Y2O3 (P21/m) by DFT (LDA) => calculated band gap E_g 2.67 eV [measured: Y2O3 (cubic, Ia-3): band gap 5.6 eV]
TlVO3 (Pbcm), (010) surface, 21.9 Å slab by r²SCANh => calculated band gap E_g 3.68 eV
ZnSiO3 (C2/m) by HSE06@PBE => calculated band gap E_g 4.55 eV
Zr2SnGeSi2N8 (Pm) by HSE06@PBE => calculated band gap E_g 3.15 eV
PbSi3Ge2Sn2 (Fmm2) by DFT (PBEsol) => calculated band gap E_g 0.00 eV
Bi2Te3 (R-3m), 2D form, 1-layer-thick film by hybrid DFT (HSE06) => calculated band gap E_g 1.52 eV [measured: Bi2Te3 (rhombohedral tetradymite, R-3m): band gap 0.14 eV (film, 10 layers, 300 K, ARPES)]
Ta8NbWC10 (P2/m) by LAK => calculated band gap E_g 0.00 eV
Sn2Ge2TeSe7, sheet by DFT (PBEsol) => calculated band gap E_g 0.00 eV
La4N2Se3 (Pnnm), (100) surface, 10.8 Å film by HSEsol => calculated band gap E_g 1.60 eV
GeSi2 (Imm2), (100) surface, d_slab = 7.8 Å, hydrogen termination by HSE06@PBE => calculated band gap E_g 1.89 eV
cotunnite-type CaH2, (010) surface, 7.1 Å slab by HSE06@PBE => calculated band gap E_g 4.28 eV
strontianite (SrCO3) (Pnma) by hybrid DFT (HSE06) => calculated band gap E_g 6.38 eV
Ru (Fm-3m), (001) surface, 5.6 Å film by DFT (r2SCAN) => calculated band gap E_g 0.00 eV [measured: bulk Ru (phase not stated): band gap 0 eV (a metal, no gap)]
YSc2N3 (Immm), (010) surface, 9.3 Å film by HSE03 => calculated band gap E_g 0.89 eV
HInO2 (Pmn21) by PBE0@PBE => calculated band gap E_g 4.21 eV [measured: optical gap 3.7 eV (at an unstated temperature, by diffuse reflectance, on a powder)]
PbF4 (I4/mmm), 2D form, 2-layer stack by r²SCAN+D3(BJ) => calculated band gap E_g 3.18 eV
In4Te3 (R-3m), (10-11) surface, 7.4 Å film by DFT (r2SCAN) => calculated band gap E_g 0.00 eV [measured: bulk In4Te3 (Pnnm): band gap 0.48 eV]
In2GaAs2Sb (P3m1), (11-20) surface, 4.3 Å slab by r²SCAN+D4 => calculated band gap E_g 1.63 eV
ZrO2 (P42/nmc) by DFT (LDA) => calculated band gap E_g 3.96 eV [measured: band gap 5.8 eV (tetragonal)]
Mn3GaN (Pm-3m) by DFT (PBEsol) => calculated band gap E_g 0.00 eV
Al2NP (P3m1), (11-20) surface, 8.6 Å slab by DFT (PBEsol) => calculated band gap E_g 1.06 eV
ZnSnN2 (Pca21) by DFT (PBE) => calculated band gap E_g 0.00 eV
LiMnAs (P4/nmm), (100) surface, 7.6 Å slab by DFT (PBEsol) (remark: not the ground state) => calculated band gap E_g 0.00 eV
Ti2NbN3 (Immm), (001) surface, 18.2 Å slab by DFT (r2SCAN) => calculated band gap E_g 0.00 eV